Computed values

Within r2SCAN, Nb5Ga3 [I4/mcm] is found to have a bulk modulus of 176 GPa.

orthorhombic tin monosulfide [Pnma] was studied in r2SCAN+rVV10, where its cell volume per atom equals 24.6 Å^3/atom. When SnS (Pnma) is measured, the volume is 24.31 Å³/atom (diffraction).